Simulation summary

Q: What does PBEsol give for orthorhombic MgTiO₃ (magnesium titanate) (space group Cmcm, orthorhombic)?
A: The hole effective mass (harmonic mean over directions) is 0.757 m₀, the G_VRH is 70.42 GPa, the polycrystalline Young's modulus (Hill) is 186.8 GPa, the Voigt-Reuss-Hill Poisson ratio ν_VRH is 0.326 and the aggregate compressional wave velocity V_P is 8.100 km s⁻¹.
Experimentally, MgTiO3 (ilmenite structure, R-3) has a longitudinal speed of sound of 8.38 km/s (polycrystal).

Task: estimate the r2SCAN+SOC result for Heusler MnCo2Si (space group Fm-3m) (+4.5% biaxial strain in the (110) plane).
Answer: calculated band-gap energy 0.00 eV
In the lab, unstrained MnCo2Si (full-Heusler, Fm-3m) shows a band gap of 0 eV (metallic, no gap).

Task: estimate the HSE12s result for monoclinic Ag₂Ga₂Se₃Te (space group C2, monoclinic) (lattice fixed to that of Ag₂Al₂TeSe₃).
Answer: calculated band-gap energy 1.48 eV

Task: estimate the HSE06 result for MnAs2 (space group Pnnm).
Answer: calculated band-gap energy 0.00 eV

Task: estimate the DD-r2SCANH result for monoclinic N₆Zn (space group P2₁/c, monoclinic) (ε_[010] = -0.75%, uniaxial).
Answer: calculated band-gap energy 6.62 eV

Task: estimate the PET-OMat-S (machine-learned potential) result for rhombohedral Ag₂InSb (space group R3̄m, rhombohedral) (remark: doubtful: it relaxed to a cell whose proportions differ from the given one's by over 8%).
Answer: E_f 0.08 eV per atom

Q: What does SevenNet-0+D3(BJ) (machine-learned potential) give for HfTiSe4 (space group P21)?
A: The G_VRH is 23.05 GPa, the polycrystalline Young's modulus (Hill) is 61.19 GPa, the highest Gamma-point phonon wavenumber of the calculated cell is 227.9 cm⁻¹, the enthalpy of mixing ΔH_mix from the P21/c end members HfSe₂ and TiSe₂ is 11.13 meV per atom, the Voigt-Reuss-Hill Poisson ratio ν_VRH is 0.327 and the aggregate compressional wave velocity V_P is 3.543 km s⁻¹.

Task: estimate the HSE06 result for monoclinic CdGeO₅Sn (space group C2/c, monoclinic).
Answer: E_f -1.57 eV per atom

Task: estimate the PET-OMat-S+D3(BJ) (machine-learned potential) result for tetragonal CsNbTe₄Tl₂ (space group I4̄2m, tetragonal).
Answer: K_0 16 GPa

Task: estimate the PET-MAD-S 1.6 (machine-learned potential) result for anhydrite II (calcium sulfate).
Answer: orientation-averaged phonon thermal conductivity at 300 K 4.765 W/(m·K) and orientation-averaged phonon thermal conductivity at 300 K for isotopically pure material 4.799 W/(m·K)
In the lab, CaSO4 (Cmcm) shows a thermal conductivity of 5.2 W/(m K) (273 K).

Task: estimate the r2SCAN result for trigonal Mg₂N₂Sr (space group P3̄m1, trigonal) (+1.5% strain along the [11̄00] axis, no transverse cell relaxation).
Answer: strain energy 1.889 meV per atom and uniaxial stress σ (positive in tension) 2.959 GPa

Task: estimate the LDA result for cubic AlGaNi (space group F4̄3m, cubic) (lattice fixed to that of CuGaAl).
Answer: magnetization M 0.00 Bohr magnetons per atom

Q: What does HSE06 give for tetragonal As₄BeMgSn₂ (space group I4̄, tetragonal)?
A: The calculated lowest direct bandgap is 1.245 eV.

Task: estimate the MACE-MPA-0 (machine-learned potential) result for trigonal Ir₂Ni (space group P3̄m1, trigonal) (+2% strain along the [112̄0] axis, no transverse cell relaxation).
Answer: strain energy 9.330 meV per atom and uniaxial stress σ (positive in tension) 10.62 GPa

Q: What does r2SCAN give for rhombohedral C₂Ta₃ (space group R3̄m, rhombohedral)?
A: The a is 3.135 angstrom, the cell length c is 22.41 angstrom, the density ρ is 14.80 g/cc and the mean nearest-neighbour (NN) spacing is 2.189 angstrom.

Task: estimate the optB88-vdW result for orthorhombic CuTi (space group Pmmm, orthorhombic) (lattice fixed to that of TiIr).
Answer: calculated band-gap energy 0.00 eV

Task: estimate the rVV10 result for tetragonal CCl₄ (carbon tetrachloride) (space group I4̄2m, tetragonal).
Answer: calculated lowest direct bandgap 3.940 eV

Q: What does r2SCAN give for trigonal As₃In₄N (space group P3m1, trigonal) (under 3 GPa) (remark: without LO-TO splitting)?
A: The highest optical phonon frequency at Γ is 517 cm⁻¹.

Task: estimate the PET-MAD-S 1.6 (machine-learned potential) result for infinite-layer CaCuO₂.
Answer: mean atomic volume 11.6 Å³/atom

Q: What does HSE06 give for monoclinic Cl₆HRu (space group C2/m, monoclinic) (under 2 GPa)?
A: The highest spin magnetic moment among all atomic sites is 1.832 μ_B.

Q: What does LDA give for trigonal Sc₂Sn₂Te₅ (space group P3̄m1, trigonal)?
A: The mean density of states in a window of roughly ±0.2 eV centred on E_F is 0.135 states/eV per atom.

Q: What does PBEsol give for trigonal Ta₅W (space group P3̄m1, trigonal) (under 4 GPa)?
A: The wavenumber of the lowest-lying optical phonon at the Brillouin zone centre (negative if imaginary) is 106.9 cm⁻¹.

Task: estimate the AM05 result for Na4Be4As3P (space group I4mm) (remark: doubtful: it includes the strain energy of another functional's geometry).
Answer: enthalpy of mixing ΔH_mix from the P4/nmm end members NaBeP and NaBeAs 1.586 meV per atom

Task: estimate the PBEsol result for monoclinic AsAtS (space group P2₁/m, monoclinic).
Answer: wavenumber of the lowest-lying optical phonon at the Brillouin zone centre (negative if imaginary) 46.17 cm⁻¹

Task: estimate the HSE06 result for tetragonal Al₃NbRh₂ (space group P4/mmm, tetragonal) ((001)-plane biaxial strain: +2%).
Answer: calculated band-gap energy 0.00 eV

Task: estimate the optB88-vdW result for tetragonal PtV (space group P4/mmm, tetragonal) (ε_[001] = +1%, uniaxial).
Answer: mean atomic volume 14.4 Å³/atom
In the lab, unstrained PtV (P4/mmm) shows a volume of 14.08 Å³/atom (diffraction).

Q: What does r2SCAN give for monoclinic Br₄Cs₂InNa (space group P2/m, monoclinic)?
A: The hole effective mass (harmonic mean over directions) is 1.140 m₀.

Task: estimate the HSE03+SOC result for monoclinic PbSn₂Ta₉ (space group C2/m, monoclinic).
Answer: mean density of states in a window of roughly ±0.4 eV centred on E_F 0.621 states/eV per atom

Q: What does PET-MAD-S 1.6 (machine-learned potential) give for rhombohedral As₂Cs₂HgNa₂ (space group R3̄m, rhombohedral)?
A: The wavenumber of the lowest-lying optical phonon at the Brillouin zone centre (negative if imaginary) is 26.36 cm⁻¹.

Q: What does HSE06 give for orthorhombic MoN₃Sc (space group Ama2, orthorhombic)?
A: The calculated lowest direct bandgap is 2.326 eV.

Task: estimate the r2SCAN result for wolframite-type indium niobate.
Answer: mean atomic volume 12.1 Å³/atom
Experiment gives it a volume of 11.96 Å³/atom (diffraction).

Task: estimate the ωB97X result for calcite-type magnesium carbonate (ε_[11̄00] = -4.5%, uniaxial).
Answer: calculated band-gap energy 12.54 eV